DFT results

Cu3 Ti2 (I4/mmm) (shear strain of +2.25% between the [001] and [100] directions) was studied in HISS, where its magnetic moment equals 0.4 μB per atom.
Within r²SCAN, Mn3Al5 (Cmmm) is found to have a magnetic moment of 0.0 μB per atom.
Within PBEsol, Mn1 Pd7 (I4/mmm) is found to have a magnetic moment of 0.0 μB per atom.
Experiment gives unstrained VPt3 (I4/mmm) a saturation moment per atom of 0.025 μB (4.2 K, high-field magnetization to 150 kOe). D022 VPt3 (I4/mmm) (+1.2% biaxial strain in the (001) plane) was studied in PBEsol, where its magnetic moment equals 0.1 μB per atom.